1. PtBiTe (Pmn21): r2SCAN+SOC volume 26.5 Å³/atom
2. N2O (Pnma): r2SCAN+D3(BJ) volume 15.1 Å³/atom
3. orthorhombic NiSi (Pnma), +2% biaxial strain in the (100) plane: HSE03 volume 12.0 Å³/atom; vs measured: unstrained NiSi (Pnma): volume = 12.10 Å³/atom (diffraction)
4. ordered Mg0.25Hg0.75S (C2/m): DFT-HSE06 volume 21.8 Å³/atom
5. cubic SrCl2: DFT-PBEsol volume 27.6 Å³/atom; vs measured: volume = 28.23 Å³/atom (diffraction)
6. Li3Rh6SiGe2 (Immm): PET-MAD-S 1.6 (machine-learned potential) volume 12.3 Å³/atom
7. ordered SrBr0.75Cl1.25 (Pm): TM volume 31.3 Å³/atom
8. Ti6HfSiC4 (P-6m2): DFT (LDA) volume 12.2 Å³/atom